* monoclinic W4SeS3Te4 (Pm): optB88-vdW volume 23 Å³/atom
* orthorhombic Ti3NbC3N (Amm2): HSE06 density of states within about 0.2 eV of the Fermi level 0.264 states/eV per atom
* tetragonal Bi3S3O2 (I4/mmm), +2.4% equibiaxial strain in (001), other strain components zero: rVV10 (remark: without LO-TO splitting) highest zone-center phonon frequency 473 cm-1
* cubic Hf3TiRh4Sb4 (P-43m): PBEsol lowest optical phonon at the zone centre (negative if imaginary) 104.8 cm⁻¹, birefringence (extraordinary less ordinary index) 0.000
* NaLi2VS2Se2 (Cmm2): vdW-DF2 formation energy -1.2 eV/atom
* MoCo2 (Cmcm): PBEsol bulk modulus 286 GPa
* Hf2VIn (P4/mmm): HSE06 formation energy -0.1 eV/atom
* trigonal HgB2C8N8 (P-3m1), -1.5% isotropic strain within the (0001) plane: rVV10 energy relative to the unstrained cell 0.907 meV/atom, mean in-plane stress, positive in tension -0.579 GPa
* orthorhombic Mg4SeTe3 (Pmn2_1): PBEsol formation energy -0.9 eV/atom
* tetragonal Pd3Au (I4/mmm), at 8 GPa: r²SCAN lattice constant a 3.914 Å, lattice constant c 7.798 Å, density 14.35 g/cm³, mean distance to the nearest neighbour 2.762 Å, shortest distance from Au to its first shell of neighbours 2.762 Å, longest distance from Au to its first shell of neighbours 2.767 Å
* tetragonal Pt3ZnGa2 (P4/mmm): PBEsol lowest optical phonon at the zone centre (negative if imaginary) 44.53 cm⁻¹
* YAgSe2 (C2/m), -1% biaxial strain in the (010) plane: PBEsol (remark: without LO-TO splitting) highest zone-center phonon frequency 206 cm-1
* rhombohedral CaZrO3 (R-3): PET-OMat-S (machine-learned potential) shear modulus (Hill average) 56.11 GPa, Young's modulus (Hill average) 146.4 GPa, elastic constant C11 240.5 GPa, elastic constant C12 119.5 GPa, elastic constant C13 70.64 GPa, elastic constant C33 161.9 GPa; vs experiment: CaZrO3 (Pnma): Young's modulus = 180 GPa (ceramic)
* rhombohedral GaAl4PSb4 (R3m), +1% isotropic strain within the (0001) plane: PBEsol volume 28 Å³/atom
* Ga2AlBN4 (P-42m), -0.75% biaxial strain in the (001) plane: PBEsol lowest optical phonon at the zone centre (negative if imaginary) 201.4 cm⁻¹, mean lattice thermal conductivity at 300 K 89.11 W/(m K), lattice thermal conductivity across the c axis at 300 K 96.29 W/(m K), lattice thermal conductivity along the c axis at 300 K 74.75 W/(m K), mean lattice thermal conductivity at 300 K with a single isotope of each element 97.42 W/(m K)
* tetragonal RhNi2Co3 (P4/mmm): r²SCAN volume 11 Å³/atom
* tetragonal Ni2AuPb (P4/mmm): r²SCAN density of states within about 0.2 eV of the Fermi level 0.493 states/eV per atom, mean Fermi velocity 4.441 10⁵ m/s
* BeCdO2 (I-42d), -2% uniaxial strain along [100]: HSE06 computed band gap 2.9 eV
* orthorhombic AgNCO (Cmcm), -0.8% isotropic strain within the (010) plane: rVV10 (remark: without LO-TO splitting) highest zone-center phonon frequency 2095 cm-1
* orthorhombic RbHS (Cmcm): AM05 lowest optical phonon at the zone centre (negative if imaginary) 40.71 cm⁻¹, mean electronic relative permittivity 2.805, long-wavelength refractive index (mean over directions) 1.675
* Ba2AlTaO6 (Fm-3m): r2SCAN+D3(BJ)-ATM lowest optical phonon at the zone centre (negative if imaginary) 142.0 cm⁻¹, mean electronic relative permittivity 4.331, long-wavelength refractive index (mean over directions) 2.081, birefringence (extraordinary less ordinary index) 0.000
* Mg3N2 (R-3c), at 4 GPa: HSE06 computed smallest direct gap 2.535 eV; vs experiment: Mg3N2 (Ia-3) at ambient pressure: band gap = 2.8 eV
* trigonal W3MoAl2C2 (P3m1): optB88-vdW (remark: doubtful: it includes the strain energy of another functional's geometry) formation energy -0.1 eV/atom
* tetragonal YGa2AlAs4 (I-42m): PET-OMAD-S (machine-learned potential) shear modulus (Hill average) 15.02 GPa, Young's modulus (Hill average) 41.61 GPa, elastic constant C11 76.36 GPa, elastic constant C12 52.35 GPa, elastic constant C13 52.39 GPa, elastic constant C33 76.90 GPa